DFT results

When ordered SrGa0.5Al0.5 (No. 160) is calculated with r²SCAN+D3(BJ) (remark: doubtful: differences from other cells or methods may come from unequal k-meshes, smearings or other settings), the lowest optical-branch frequency at the BZ center (negative for an imaginary mode) is 76.11 1/cm.
When NbSn2PtS8 (No. 10) is calculated with rVV10 (remark: without LO-TO splitting), the maximum zone-center phonon frequency (no LO-TO splitting) is 318 1/cm.
When ordered AlP0.5As0.5 (No. 166) is calculated with DFT-PBEsol, the bulk modulus B is 98 GPa.
We ran r²SCAN+SOC on Mg2ZnSe2Te (No. 119) (lattice fixed to that of Cd2ZnSe2Te) and found that its calculated band-gap energy is 1.8 eV.
We ran DFT-HSE06 on W6PtAl (No. 200) (lattice fixed to that of Nb6PtAl) and found that its calculated band-gap energy is 0.0 eV.
We ran TASK on In4Sb3Bi (No. 215) (+1.5% isotropic strain within the (001) plane) and found that its calculated band-gap energy is 0.0 eV.
We ran DFT-r2SCAN on Cu3Te2 (R32) and found that its E_f is 0.0 eV/atom.
When Cu2FeCl4 (I-42m) is calculated with BEEF-vdW, the V/N is 24 A^3/atom.
When ordered Mg0.25Zn0.75S0.25Te0.75 (No. 25) is calculated with DFT-PBEsol (remark: doubtful), the average high-frequency dielectric constant is 7.568 and the static refractive index n(0) averaged over directions is 2.751.
We ran rSCAN on HgTe (F-43m) (+3% uniaxial strain along [111], other dimensions held) and found that its strain energy Es is 6.351 meV atom⁻¹ and its uniaxial stress (+ tensile, − compressive) is 1.901 GPa.
When rhombohedral LaFeO3 (R-3c) (-1% uniaxial strain along [0001]) is calculated with HSE12, the maximum local spin moment is 4.236 μB. In the lab, unstrained LaFeO3 (orthorhombic perovskite, Pnma) shows an ordered moment of 3.9 μB (for Fe).
When YCoAl2 (No. 63) (lattice fixed to that of YCoIn2) is calculated with DFT-HSE06, the lowest optical-branch frequency at the BZ center (negative for an imaginary mode) is 85.28 1/cm.
We ran DFT-r2SCAN on Co3NiCu8 (No. 164) and found that its lowest optical-branch frequency at the BZ center (negative for an imaginary mode) is 98.24 1/cm.
We ran DFT-HSE06 on CuMg2AlS4 (No. 82) and found that its V/N is 21 A^3/atom.
When In3AsSb2 (No. 156) is calculated with DFT-HSE06, the calculated band-gap energy is 0.0 eV.
When CoRh (No. 38) is calculated with DFT-PBEsol (remark: doubtful), the electronic density of states near the Fermi level (within about 0.2 eV) is 1.432 states/eV per atom and the maximum local spin moment is 1.746 μB.
We ran DFT-PBEsol on rock-salt BaO (uniaxial [001] strain of +1.6%) and found that its strain energy Es is 1.680 meV atom⁻¹ and its uniaxial stress (+ tensile, − compressive) is 1.582 GPa.
We ran RS-DDH on CuSiO3 (Pmma) (-1% biaxial strain in the (001) plane) (remark: not the ground state) and found that its calculated band-gap energy is 4.7 eV. Experiment gives unstrained CuSiO3 (dehydrated dioptase, R-3) a band gap of 3.52 eV (powder, 300 K, UV-VIS reflectance).
We ran PET-MAD-S 1.6 (machine-learned potential) on LaPt4Pd (No. 216) and found that its E_f is -0.7 eV/atom.
We ran DFT-PBEsol on CaAl2Ge2O8 (P-3) and found that its calculated band-gap energy is 3.7 eV.
When Au2Ag2SnSb (I4mm) (on the lattice of Au2Cu2SnSb) is calculated with DFT (LDA), the electronic density of states near the Fermi level (within about 0.2 eV) is 0.296 states/eV per atom.
We ran PBEsol+U+SOC on Ca2Mn3As2O2 (No. 119) and found that its electronic density of states near the Fermi level (within about 0.2 eV) is 0.180 states/eV per atom, its maximum local spin moment is 4.442 μB and its maximum absolute local orbital moment is 0.014 μB.
When ordered LiMg0.5Hg0.5F3 (No. 146) (uniaxial [0001] strain of +3%) is calculated with DFT-r2SCAN, the lattice parameter along the a axis is 5.197 Å, the length of lattice vector c is 14.46 Å, the theoretical density is 5.198 g/cc, the mean nearest-neighbor separation is 1.961 Å, the minimum distance from Hg to its nearest neighbors is 2.236 Å and the maximum first-shell Hg–neighbour separation r_max is 2.404 Å.
We ran PBEsol+SOC on MgLu2Zn (P4/mmm) and found that its electronic density of states near the Fermi level (within about 0.2 eV) is 0.939 states/eV per atom and its mean Fermi speed is 2.546 10⁵ m/s.
When V5Pt (No. 65) is calculated with DFT-HSE06, the V/N is 13 A^3/atom.
When AuAlSe2 (No. 122) is calculated with SevenNet-l3i5 (machine-learned potential), the lowest optical-branch frequency at the BZ center (negative for an imaginary mode) is -35.48 1/cm.
We ran HSEsol on α-Bi2Se3 and found that its calculated direct band gap is 0.739 eV. In the lab, Bi2Se3 (R-3m) shows a band gap of 0.27 eV (tetradymite, 298 K).
We ran DFT-r2SCAN on Hf2ZrIr6Pt3 (No. 12) (-0.75% isotropic strain within the (001) plane) (remark: without LO-TO splitting) and found that its maximum zone-center phonon frequency (no LO-TO splitting) is 219 1/cm.
We ran DFT-r2SCAN on Sc2Ti4O11 (C2/m) and found that its V/N is 12 A^3/atom.
We ran BEEF-vdW on 2H-NbS2 (+2.4% isotropic strain within the (0001) plane) (remark: without LO-TO splitting) and found that its maximum zone-center phonon frequency (no LO-TO splitting) is 365 1/cm. Experiment gives unstrained NbS2 (3-layer polytype, R3m) a highest zone-centre phonon of 450 cm⁻¹ (Raman spectroscopy).
We ran HSEsol on Tl3TeBr (No. 12) (-3% isotropic strain within the (100) plane) and found that its calculated direct band gap is 1.373 eV.
We ran DFT-r2SCAN on MnRuP4 (No. 10) (remark: without LO-TO splitting) and found that its maximum zone-center phonon frequency (no LO-TO splitting) is 477 1/cm.